Calculated properties

With HSE, we obtain for BaAg2SiSe4 (I-42m) (remark: without LO-TO splitting) an ω_max(Γ) of 418 1/cm.
Measurements on AgTi (P4/nmm) find a formation enthalpy of -3.199 kJ/mol (powder, direct synthesis calorimetry). With HSE, we obtain for B11 AgTi (remark: doubtful: it includes the strain energy of another functional's geometry) an enthalpy of formation of -0.05 eV/atom.
Calculations on KMgCuSe2 (P2/c) (P = 4 GPa) with GGA-PBEsol yield an average high-frequency dielectric constant of 5.848 and a static refractive index n(0) averaged over directions of 2.418.
With r²SCAN, we obtain for Cr2In (I4/mmm) (remark: without LO-TO splitting) an ω_max(Γ) of 357 1/cm.
Calculations on KAcPb2Se4 (I4/mmm) with HSE yield a calculated minimum vertical band gap of 1.526 eV.
With r²SCAN, we obtain for Al7P2AsSb4 (R3m) a mean atomic volume of 25.8 Å³/atom.
With GGA-PBEsol, we obtain for CoRh3Si8 (P422) a longitudinal sound speed in the polycrystalline material of 7.000 km s⁻¹, a transverse sound velocity v_t of the polycrystalline aggregate of 3.614 km s⁻¹ and a Debye temperature from elastic wave velocities of 507.2 K.
With PET-OMAD-S (machine-learned potential), we obtain for CdPbSe2 (Pmc21) a mean atomic volume of 31.7 Å³/atom.
With r²SCAN, we obtain for Hf2ZrGa3 (Cmmm) (+0.75% biaxial strain in the (001) plane) a lowest q = 0 optical phonon frequency ν_opt (minus sign if imaginary) of 108.9 1/cm.
With optB86b-vdW, we obtain for Zr4CN (Cmmm) ((010)-plane biaxial strain: +2%) a mean atomic volume of 16.9 Å³/atom.
With HSE, we obtain for SnGe4C (I-4m2) (P = 1 GPa) a mean atomic volume of 20.3 Å³/atom.
With PET-OMat-S (machine-learned potential), we obtain for AgPbIrH6 (P3m1) a lowest q = 0 optical phonon frequency ν_opt (minus sign if imaginary) of -253.9 1/cm.
With AM05, we obtain for VPd (Pmma) (under uniaxial strain of +1.5% in the [100] direction, other dimensions fixed) an average DOS within approximately ±0.2 eV of the Fermi level of 1.266 states/eV per atom, a Fermi velocity averaged over the Fermi surface of 2.686 10⁵ m/s, an energy relative to the unstrained structure of 3.375 meV atom⁻¹ and a tension-positive uniaxial stress of 5.387 GPa.
With PET-OMAD-S (machine-learned potential), we obtain for strontium tungstate (P2/c) a Debye temperature from elastic wave velocities of 334.5 K.
Calculations on Hf2O (Pnnm) with GGA-PBEsol yield an average DOS within approximately ±0.2 eV of the Fermi level of 0.310 states/eV per atom, an unscreened plasma energy averaged over polarisation directions of 3.139 eV and a product of resistivity and electron mean free path, averaged over directions of 23.40 10⁻¹⁶ Ω m².
Calculations on Ce2PdZnO6 (R-3) with GGA-PBEsol (remark: doubtful: the cell is unstable against strain in DFT) yield an elastic tensor component C11 of 150.3 GPa, an elastic tensor component C12 of 207.5 GPa, an elastic tensor component C13 of 71.36 GPa, an elastic tensor component C33 of 135.5 GPa and an elastic tensor component C44 of 34.11 GPa.
Calculations on Zr2VMoGa2 (P-4m2) with PET-OMat-S (machine-learned potential) yield an enthalpy of formation of -0.40 eV/atom.
As measured, RbLuS2 (R-3m) has a volume of 26.25 Å³/atom (293 K, diffraction). Calculations on RbLuS2 (P63/mmc) with GGA-PBEsol yield a mean atomic volume of 25.2 Å³/atom.
Calculations on AlB4N3P2 (Imm2) with vdW-DF-cx yield a calculated minimum vertical band gap of 0.903 eV.
Calculations on TiNi2P2 (P-3m1) with r²SCAN (remark: doubtful: the average over energy may be far from the value at the Fermi level itself, and can even change the other way) yield an average DOS within approximately ±0.2 eV of the Fermi level of 0.765 states/eV per atom.
With r²SCAN, we obtain for Mg5SSe4 (Immm) (P = 4 GPa) a lowest q = 0 optical phonon frequency ν_opt (minus sign if imaginary) of 101.8 1/cm, an average lattice thermal conductivity at room temperature of 9.851 W m⁻¹ K⁻¹ and a mean phonon thermal conductivity κ_ph at room temperature, excluding phonon-isotope scattering of 10.10 W m⁻¹ K⁻¹.
With r²SCAN, we obtain for Sc2C3N6 (R-3c) a lowest q = 0 optical phonon frequency ν_opt (minus sign if imaginary) of 76.44 1/cm.
Calculations on SrCaZn2Cl8 (I-4) with r²SCAN (remark: without LO-TO splitting) yield an ω_max(Γ) of 290 1/cm.
With r²SCAN, we obtain for Hf3ZrZn2In2 (I4mm) an average DOS within approximately ±0.4 eV of the Fermi level of 0.743 states/eV per atom, a maximum zone-centre phonon frequency ω_max of the modelled cell of 205.1 1/cm and a ΔE_mix vs. P4/mmm Zr2ZnIn and P4/mmm Hf2ZnIn of -1.728 meV atom⁻¹.
Calculations on B3 aluminum phosphide (applied [110]–[001] shear of +1.5%) with r²SCAN yield an energy relative to the unstrained structure of 0.964 meV atom⁻¹ and a shear stress σ_s of 1.003 GPa.
Calculations on Y3GaO (Pm-3m) with HISS yield a calculated band gap of 0.00 eV.
Calculations on TlCdRhBr6 (P312) with r²SCAN yield a mean atomic volume of 32.7 Å³/atom.
With HISS, we obtain for beta-hafnium molybdate (+3% uniaxial deformation along [100]) (remark: without LO-TO splitting) an ω_max(Γ) of 1104 1/cm.
With HSE, we obtain for Zr2S (P63/mmc) (-1.5% uniaxial strain along [0001]) a calculated band gap of 0.00 eV.
Calculations on Sr2CrNbO6 (C2/m) (+1% uniaxial strain along [010]) with HSE (remark: not the ground state) yield a mean atomic volume of 12.2 Å³/atom.
With r²SCAN, we obtain for Pt5Sn (C2/m) an enthalpy of formation of -0.22 eV/atom.
Calculations on Ga3P2Sb (P-4m2) with GGA-PBEsol yield an enthalpy of formation of -0.26 eV/atom.